[r2SCAN] Sn₂Ge₂SSe₃ (No. 6), +2% biaxial strain parallel to (001): calculated band-gap energy = 1.16 eV
[PBEsol] FrCu3S2 (P-3m1) (remark: without LO-TO splitting): maximum zone-center phonon frequency (no LO-TO splitting) = 436 cm⁻¹
[PBEsol] CsNa₂CuO₂ (No. 139): elastic modulus C33 = 54.53 GPa, elastic modulus C44 = 2.20 GPa, Poisson's ratio νH in the Hill approximation = 0.398
[rev-vdW-DF2] SrCa₄CdTe₆ (No. 12): volume = 32.4 Å3/atom
[HSE06] W₄MoN₅ (No. 187): ΔEf = -0.07 eV/atom
[r2SCAN] PbCdSn₂Se₄ (No. 47), sheared by +2.25% between the [100] and [010] axes: average nearest-neighbor distance ⟨dNN⟩ = 2.926 angstrom, smallest first-neighbour distance of tin = 2.944 angstrom, maximum distance from Sn to its first-shell neighbors = 3.020 angstrom
[PET-OMAD-S (machine-learned potential)] Ir2Rh (Immm) (remark: without LO-TO splitting): maximum zone-center phonon frequency (no LO-TO splitting) = 193 cm⁻¹
[HSE06] Rb4MgP2 (R-3m): calculated band-gap energy = 1.02 eV
[r2SCAN+D3(BJ)] γ-germanium(IV) nitride, at p = 10 GPa (remark: without LO-TO splitting): maximum zone-center phonon frequency (no LO-TO splitting) = 915 cm⁻¹ [observed: Ge3N4 (Fd-3m) at ambient pressure: highest zone-centre phonon = 854 cm⁻¹ (polycrystal, Raman)]
[PBEsol] lanthanum monoxide (No. 225): cell parameter a = 5.091 angstrom, ρ = 7.796 g/cm^3, average nearest-neighbor distance ⟨dNN⟩ = 2.546 angstrom, average distance from O to its 6 nearest neighbors = 2.546 angstrom [observed: a = 5.144 Å (rock salt, phase prepared at high pressure)]
[PBEsol] MgBe3O4 (P63mc): maximum phonon frequency at Γ (simulation cell) = 833.2 cm⁻¹, ΔH_mix relative to BeO (P63mc) and MgO (P63mc) = 73.12 meV per atom, directional harmonic mean hole mass ⟨1/mh*⟩⁻¹ = 1.181 m₀
[r2SCAN+D3(BJ)] CsZnCdBO3Cl2 (R3): ΔEf = -1.97 eV/atom
[PBEsol] Ga₄NP₂As (No. 6): calculated band-gap energy = 0.00 eV
[PBEsol] rock-salt MgSe (Fm-3m), at 6 GPa: volume = 18.7 Å3/atom
[r2SCAN+D3(BJ)-ATM] CdSnPAs (No. 24), +2% biaxial strain in (100), no Poisson relaxation: strain-induced change in total energy = 8.689 meV per atom, ⟨σ∥⟩ (tension positive) = 2.509 GPa
[PET-MAD-S 1.6 (machine-learned potential)] Mg₂Zn₂STe₂Se (No. 6): Hill-averaged shear modulus GH = 21.30 GPa, Young's modulus E in the Hill approximation = 55.66 GPa, maximum phonon frequency at Γ (simulation cell) = 344.0 cm⁻¹, ΔH_mix relative to Mg₂Zn₂STe₃ (Pmm2) and Mg₂Zn₂SSe₃ (Pmm2) = 7.933 meV per atom, Poisson's ratio νH in the Hill approximation = 0.306, longitudinal wave velocity of the polycrystalline aggregate = 4.235 km/s
[SCAN+rVV10] TiSnPtSe₆ (No. 149): ΔEf = -0.64 eV/atom
[r2SCAN+D3(BJ)-ATM+SOC] SrGaBS₄ (No. 125): directional harmonic mean hole mass ⟨1/mh*⟩⁻¹ = 0.763 m₀
[GLLB-SC] Ba4SSe3 (P4/mmm): calculated band-gap energy = 4.08 eV
[GW (G₀W₀@HSE06)] disodium disulfide (No. 2), in the NaSe lattice: calculated band-gap energy = 4.17 eV
[HSE06] SiSn (No. 187), at p = 2 GPa: volume = 26.2 Å3/atom
[PBEsol+DMFT] V₃Se₂ (No. 139), in the Nb₃Se₂ lattice: largest long-lived d-shell local moment in the paramagnetic state = 0.691 μ_B, largest instantaneous d-shell magnetic moment = 2.118 μ_B, quasiparticle mass enhancement 1/Z = 1.628
[PET-OMat-S (machine-learned potential)] InGaSbAs (No. 26): ΔEf = -0.16 eV/atom
[LDA (VWN)] ScZr₃ (No. 25) (remark: doubtful: the average over energy may be far from the value at the Fermi level itself, and can even change the other way): density of states within about 0.2 eV of the Fermi energy = 0.977 states/eV per atom, ⟨vF⟩ = 2.457 10⁵ m/s